Within r²SCAN+U, Rb$_{3}$Li$_{2}$NpCl$_{9}$ [P$\bar{3}$m1, No. 164] is found to have a site moments (Np) of 2.86 μB.
LaYFe$_{4}$ [F$\bar{4}$3m, No. 216] was studied in r²SCAN, where its site moments (La) equals -0.45 μB, its site moments (Y) equals -0.52 μB and its site moments (Fe) equals 2.63 μB.
MgNiBi [P4/nmm, No. 129] was studied in r²SCAN, where its interband ε2 (3 eV) equals 18 and its interband ε2 (5 eV) equals 14.
Ce$_{3}$In [Pm$\bar{3}$m, No. 221] was studied in r²SCAN, where its states at the Fermi level per eV per atom of its element (Ce 5d) equals 0.60, its states at the Fermi level per eV per atom of its element (Ce 4f) equals 1.81, its states at the Fermi level per eV per atom of its element (In 5s) equals 0.007 and its states at the Fermi level per eV per atom of its element (In 5p) equals 0.20.
Within r²SCAN, lanthanum scandium oxide (LaScO$_{3}$) [P6$_{3}$/mmc, No. 194] is found to have a mean electron mass of 1.00 electron masses.
Within r²SCAN, KNd2CuS4 [Cmcm] is found to have an electron mass (along a) of 0.32 m_e, an electron mass (along b) of 0.90 m_e and an electron mass (along c) of 2.5 m_e.
Within r²SCAN+rVV10, Sr$_{2}$Te$_{2}$S$_{5}$ [P$\bar{1}$, No. 2] is found to have an electron density of states mass of 1.0 m_e, an effective density of conduction states at 300 K of 2.6e+19 per cm³, a distance to the next conduction band of 0.42 eV, a hole mass of 1.5 m_e, a hole density of states mass of 3.7 m_e and an effective density of valence states at 300 K of 1.8e+20 per cm³.
Sr$_{2}$Mg$_{6}$Ag$_{3}$ [P$\bar{6}$2m, No. 189] was studied in r²SCAN, where its states at the Fermi level per eV per atom of its element (Sr 4d) equals 0.87 and its states at the Fermi level per eV per atom of its element (Ag 4d) equals 0.027.
Within HSE, PaS2 [P-62m] is found to have a computed band gap of 0.00 eV.
Within r²SCAN, Rh$_{5}$CuAl$_{6}$ [Immm, No. 71] is found to have an interband ε2 (0.5 eV) of 58, an interband ε2 (0.75 eV) of 41, an interband ε2 (1 eV) of 44, an interband ε2 (1.25 eV) of 28, an interband ε2 (1.5 eV) of 19 and an interband ε2 (2 eV) of 11.
UCoAl [P$\bar{6}$2m, No. 189] was studied in r²SCAN, where its computed band gap equals 0.00 eV. In experiments on UCoAl (P-62m), the band gap is 0 eV (a metal, no gap).
Within r²SCAN, Sc$_{4}$Zr$_{9}$Zn$_{11}$ [Cmmm, No. 65] is found to have a states at the Fermi level of 0.57 per eV per atom.
Zr$_{6}$InAl [P4/mmm, No. 123] was studied in r²SCAN, where its states at the Fermi level per eV per atom of its element (Zr 4d) equals 0.76, its states at the Fermi level per eV per atom of its element (In 5s) equals 0.014, its states at the Fermi level per eV per atom of its element (In 5p) equals 0.22 and its states at the Fermi level per eV per atom of its element (Al 3p) equals 0.20.
Fe$_{3}$Ni [Immm, No. 71] was studied in r²SCAN, where its electrons per atom (filled shells, Fe 3d) equals 6.7, its band centre from the Fermi level (filled shells, Fe 3d) equals -2.85 eV, its electrons per atom (filled shells, Ni 3d) equals 8.8 and its band centre from the Fermi level (filled shells, Ni 3d) equals -2.88 eV.
Within r²SCAN+rVV10, C$_{5}$H$_{5}$CuIN$_{3}$O [C2/c, No. 15] is found to have a distance to the next valence band of 0.00 eV.
ScPd$_{7}$ [Fm$\bar{3}$m, No. 225] was studied in r²SCAN, where its bulk modulus equals 173 GPa.
Within r²SCAN, Ta$_{3}$Nb$_{2}$Pt [P4/mmm, No. 123] is found to have a mean Bader basin volume (Ta) of 16.9 Å³, a mean Bader basin volume (Nb) of 16.6 Å³ and a mean Bader basin volume (Pt) of 21.4 Å³.
C$_{32}$H$_{30}$O$_{8}$S$_{2}$ [P$\bar{1}$, No. 2] was studied in r²SCAN, where its r2SCAN gap without the coupling equals 0.75 eV.
Within r²SCAN, Sc$_{5}$MgAu$_{6}$ [Immm, No. 71] is found to have a nearest neighbours (Sc–Au) of 2.88 Å and a nearest neighbours (Mg–Au) of 2.95 Å.
Within r²SCAN, CaScSn [P4/nmm, No. 129] is found to have a states at Fermi level with spin-orbit coupling of 0.16 per eV per atom.
Within r²SCAN, MgZn2-type CrBe$_{2}$ is found to have a field gradient Vzz (Cr) of -0.40 ×10²¹ V/m², a field gradient's asymmetry (Cr) of 0.00, a quadrupole coupling size (Cr) of 1.44 MHz and a highest NQR line (Cr) of 0.720 MHz.
Within r²SCAN+rVV10 shifted to the HSE06 gap, CrMo2Se2S4 [R3m] is found to have a refractive index at 589 nm (across c) of 4.45 and a refractive index at 589 nm (along c) of 3.46.
Au$_{3}$In$_{2}$Si [Cmcm, No. 63] was studied in r²SCAN, where its states at the Fermi level equals 0.26 per eV per atom.
Within r²SCAN, Rh$_{5}$SnB$_{2}$ [Immm, No. 71] is found to have an electrons per atom (filled shells, B 2p) of 2.3 and a band centre from the Fermi level (filled shells, B 2p) of -4.59 eV.